{"formula": "BeSiO3", "sg": "R-3m", "xc": "r2SCAN", "cell volume per atom [Å3/atom]": 10.6}
{"formula": "Mg3Ni4O8", "sg": "R-3m", "xc": "r2SCAN+U", "cell volume per atom [Å3/atom]": 9.6}
{"formula": "Ba2PI", "sg": "R-3m", "xc": "PBE", "cell volume per atom [Å3/atom]": 41.0}
{"formula": "Th2SeS2", "sg": "Pnma", "case": "treated as non-magnetic", "xc": "r2SCAN+rVV10", "cell volume per atom [Å3/atom]": 24.2}
{"formula": "RbPt2S3", "sg": "R-3m", "xc": "r2SCAN+rVV10", "cell volume per atom [Å3/atom]": 23.8}
{"formula": "UCuPO", "sg": "P4/nmm", "experiment": "volume = 14.70 Å³/atom (153 K, diffraction)", "xc": "r2SCAN+rVV10", "cell volume per atom [Å3/atom]": 14.7}
{"formula": "Zr2S3", "sg": "P6_3/mmc", "xc": "r2SCAN+rVV10", "cell volume per atom [Å3/atom]": 21.1}
{"formula": "VCr2Ge", "sg": "P4_2/mmc", "xc": "r2SCAN", "cell volume per atom [Å3/atom]": 12.7}
{"formula": "Ba2CrRuO6", "sg": "P6_3mc", "xc": "r2SCAN+U", "cell volume per atom [Å3/atom]": 13.4}
{"formula": "GdPt2In", "sg": "P6_3/mmc", "xc": "r2SCAN", "cell volume per atom [Å3/atom]": 20.5}
{"formula": "Li9SbAs2", "sg": "I4/mmm", "xc": "HSE06", "cell volume per atom [Å3/atom]": 15.2}
{"formula": "Be4Te3Se", "sg": "P-4m2", "xc": "r2SCAN", "cell volume per atom [Å3/atom]": 21.2}
{"formula": "Ba3ThSnS7", "sg": "P6_3", "xc": "r2SCAN", "cell volume per atom [Å3/atom]": 32.0}
{"formula": "Li3PaSe4", "sg": "C2/m", "xc": "r2SCAN+rVV10", "cell volume per atom [Å3/atom]": 21.6}
{"formula": "Li4SeS2", "sg": "Cm", "xc": "r2SCAN", "cell volume per atom [Å3/atom]": 18.1}
{"formula": "LiMn2PdN", "sg": "P4/mmm", "xc": "r2SCAN", "cell volume per atom [Å3/atom]": 12.0}
{"formula": "Rb2Mn2O3(TeO3)2", "sg": "R3m", "xc": "r2SCAN+U", "cell volume per atom [Å3/atom]": 15.4}
{"formula": "NbO2F (niobium dioxyfluoride)", "sg": "Pma2", "xc": "r2SCAN+D4", "cell volume per atom [Å3/atom]": 15.0}
{"formula": "Zr2F7", "sg": "P2_1/m", "xc": "PBE", "cell volume per atom [Å3/atom]": 15.0}
{"formula": "cotunnite-type CaH2", "sg": "Pnma", "experiment": "volume = 12.23 Å³/atom (293 K, diffraction)", "xc": "r2SCANh", "cell volume per atom [Å3/atom]": 11.8}
{"formula": "LiClO4 (lithium perchlorate)", "sg": "Pnma", "experiment": "volume = 12.05 Å³/atom (diffraction)", "xc": "HSE06", "cell volume per atom [Å3/atom]": 12.3}
{"formula": "α-ThSi2-type lanthanum digermanide", "sg": "I4_1/amd", "xc": "r2SCAN", "cell volume per atom [Å3/atom]": 24.1}
{"formula": "Mn5FeIr2Ge", "sg": "Pmn2_1", "xc": "r2SCAN", "cell volume per atom [Å3/atom]": 13.6}
{"formula": "CsNdMgTe3", "sg": "Cmcm", "xc": "PBE", "cell volume per atom [Å3/atom]": 40.8}
{"formula": "CsFeVSe4", "sg": "I-4", "xc": "r2SCAN", "cell volume per atom [Å3/atom]": 30.5}
{"formula": "ZnTaO2N", "sg": "Cc", "xc": "HSE06", "cell volume per atom [Å3/atom]": 11.2}
{"formula": "Cs3RbPb4", "sg": "Cmcm", "xc": "r2SCAN", "cell volume per atom [Å3/atom]": 51.4}
{"formula": "Ru2TiGe", "sg": "Fm-3m", "xc": "PBE", "cell volume per atom [Å3/atom]": 14.1}
{"formula": "NaMn2CrO6", "sg": "C2/m", "xc": "r2SCAN+rVV10", "cell volume per atom [Å3/atom]": 11.4}
{"formula": "RbCdSb", "sg": "P4/nmm", "xc": "r2SCAN+rVV10", "cell volume per atom [Å3/atom]": 33.5}
{"formula": "Eu2Rh3IrAs4", "sg": "P-4m2", "xc": "r2SCAN", "cell volume per atom [Å3/atom]": 19.2}
{"formula": "orthorhombic zinc silicon nitride", "xc": "r2SCAN", "cell volume per atom [Å3/atom]": 10.3}